How well do first-principles methods describe Zn3As2 (P42/nmc)?

Density: calculated: DFT-PBE 5.434 g/cm³; r²SCAN+rVV10 5.75 g/cm³; DFT-PBEsol 5.771 g/cm³; DFT-r2SCAN 5.66 g/cm³ | experiment: 5.578 g/cm³ (D5_9, tetragonal)
Formation energy: calculated: PET-OMat (a learned potential that was trained on PBE), at its own relaxed structure and not DFT's -0.139 eV/atom; SCAN -0.152 eV/atom; r²SCANh -0.254 eV/atom; rev-vdW-DF2 -0.126 eV/atom; DFT-r2SCAN -0.22 eV/atom; revPBE -0.14 eV/atom; AM05 -0.096 eV/atom; DFT (LDA) -0.086 eV/atom; DFT-HSE06 -0.239 eV/atom; PBE+D3 -0.074 eV/atom; MS2 -0.084 eV/atom; vdW-DF2 -0.192 eV/atom; PET-MAD (a learned potential that was trained on r²SCAN), at its own relaxed structure and not DFT's -0.23 eV/atom; DFT-PBEsol -0.096 eV/atom | experiment: -136 kJ/mol, or -0.282 eV/atom (formation enthalpy)
Volume: calculated: PBE0 20.7 Å³/atom; PET-OMat-S (machine-learned potential) 21.15 Å³/atom; HSEsol 19.99 Å³/atom; DFT-HSE06 20.78 Å³/atom; r²SCAN-L 20.58 Å³/atom; revTPSS 19.91 Å³/atom; r²SCAN+D4 20.03 Å³/atom; revPBE+D3 19.65 Å³/atom; OFR2 19.9 Å³/atom; DFT-PBE 21.15 Å³/atom; AM05 19.96 Å³/atom; DFT-PBEsol 19.91 Å³/atom; PET-OMat (a learned potential that was trained on PBE), at its own relaxed structure and not DFT's 21.14 Å³/atom; r²SCANh 20.29 Å³/atom | experiment: 20.33 Å³/atom (diffraction)
Lattice constant a: calculated: r²SCAN+D3 8.262 Å; BLYP 8.654 Å; r²SCAN-L 8.359 Å; DFT (LDA) 8.179 Å; rVV10 8.508 Å; rev-vdW-DF2 8.38 Å; DFT-HSE06 8.391 Å; optB88-vdW 8.433 Å; DFT-PBEsol 8.279 Å; DFT-r2SCAN 8.322 Å; LAK 8.471 Å; OFR2 8.268 Å; DFT-PBE 8.441 Å; PBE0 8.379 Å | experiment: 8.32 Å (Zn3P2 type); 8.316 Å (Zn3P2 type); 8.34 Å (D5_9 type)
Lattice constant c: calculated: DFT-PBEsol 11.63 Å; SCAN 11.64 Å; BLYP 12.33 Å; MS2 11.58 Å; vdW-DF-cx 11.67 Å; DFT-PBE 11.87 Å; PBE0 11.79 Å; rVV10 12.01 Å; r²SCAN+rVV10 11.67 Å; DFT-r2SCAN 11.72 Å; DFT (LDA) 11.47 Å; DFT-HSE06 11.8 Å; OFR2 11.65 Å; HSEsol 11.65 Å | experiment: 11.76 Å (Zn3P2 type); 11.78 Å (D5_9 type)